rev-vdW-DF2 gives trigonal Cs₂TiI₆ (cesium hexaiodotitanate) (P-3m1, #164) (remark: the crystal is unstable) an iodine loss energy referenced to the elemental solid of 0.62 eV per I atom. r²SCAN predicts that antiperovskite Co₃CuN has a net magnetization of 1.0 Bohr magnetons per atom. r²SCAN predicts that LaRh4In4 (I4/mmm) has a net magnetization of 0.0 Bohr magnetons per atom. r²SCAN predicts that Sr2Bi2Fe4O11 (Amm2) has a ρ of 6.64 g/cm^3, an energy relative to competing phases of 12 meV per atom and a cohesive energy per atom of 4.96 eV per atom. r²SCAN gives triclinic Li₃Ga(BO₃)₂ (P-1, #2) a net magnetization of 0.0 Bohr magnetons per atom. optB86b-vdW predicts that Pa2Ag (R-3m) has an atomic volume of 23 Å³/atom. r²SCAN predicts that KMoF4 (Fdd2) has a maximal altermagnetic spin-splitting energy of 0.04 eV, a mean altermagnetic spin-splitting energy ⟨ΔE⟩ of 0.010 eV and an E(lowest non-altermagnetic order) − E(lowest altermagnetic order) of 11.1 meV per magnetic atom. r²SCAN predicts that Ag7O8 (Fm-3m) has a net magnetization of 0.0 Bohr magnetons per atom. GGA-PBE gives Mn4Co4NiSn (R3m) an atomic volume of 13 Å³/atom. r2SCAN+rVV10 gives orthorhombic RuOI₂ (Immm, #71) an atomic volume of 24 Å³/atom. GGA-PBE gives orthorhombic SmZn₂ (Imma, #74) a B0 of 59 GPa. In the lab, Gd3Ni (Pnma) shows a volume of 26.74 Å³/atom (diffraction). GGA-PBE predicts that orthorhombic Gd₃Ni (Pnma, #62) has an atomic volume of 27 Å³/atom. Experiment gives Li2PdO2 (Immm) a density of 4.85 g/cm³ (Li2CuO2 type, single crystal, X-ray density, single-crystal X-ray diffraction). r2SCAN+rVV10 predicts that orthorhombic Li₂PdO₂ (Immm, #71) has a ρ of 4.97 g/cm^3, an energy relative to competing phases of -25 meV per atom and a cohesive energy per atom of 4.19 eV per atom. r2SCAN+D4 gives monoclinic AsPH₄Cl₂ (Cm, #8) a net magnetization of 0.0 Bohr magnetons per atom. r2SCAN+U gives LiNiPtO4 (Imma) a computed band gap of 0.2 eV. r²SCAN gives Hg6Ge3Se11 (P1) (no spin) an atomic volume of 29 Å³/atom. r²SCAN gives the (0001) surface of Ni2ZnAl2 (P-3m1) (no spin) a work function of 4.4 eV. r2SCAN+rVV10 gives orthorhombic RbMn₂AsS (Pnma, #62) a ρ of 4.39 g/cm^3, an energy relative to competing phases of 124 meV per atom and a cohesive energy per atom of 3.61 eV per atom. r2SCAN+rVV10 gives trigonal BaGeTeO₆ (P312, #149) an atomic volume of 15 Å³/atom. r2SCAN+U gives SrCoSi2O6 (C2/c) a ρ of 4.25 g/cm^3 and an energy relative to competing phases of 0 meV per atom. GGA-PBE gives tetragonal CaAl₂S₄ (calcium thioaluminate) (I-4, #82) an atomic volume of 24 Å³/atom. GGA-PBE predicts that ScNiGa (Imm2) (no spin) has a shear elastic modulus of 32 GPa and a Young's modulus of 87 GPa. r2SCAN+U gives triclinic Ba₃Fe₄MoO₁₂ (P1, #1) a computed band gap of 3.5 eV. r²SCAN gives Sr3Zn2Ge2 (Immm) a net magnetization of 0.0 Bohr magnetons per atom. r²SCAN predicts that hexagonal EuCuBi (P6₃/mmc, #194) has an atomic volume of 26 Å³/atom. GGA-PBE predicts that LiTiNiAl (I-4m2) has a computed band gap of 0.3 eV. r²SCAN gives monoclinic ZnGaP₂N₅ (Cc, #9) an atomic volume of 11 Å³/atom. r²SCAN predicts that δ′-LiAl₃ has a B0 of 70 GPa. r²SCAN predicts that rhombohedral KSb(PO₄)₂ (R-3, #148) has a shear elastic modulus of 29 GPa and a Young's modulus of 66 GPa. r2SCAN+U gives GdAlWO6 (P312) an E_form of -3.0 eV per atom. r²SCAN gives NaBaFe2O6 (C2/m) an atomic volume of 14 Å³/atom. r²SCAN predicts that hexagonal Zr₅Sb₃Se (P6₃/mcm, #193) has an E_form of -1.0 eV per atom.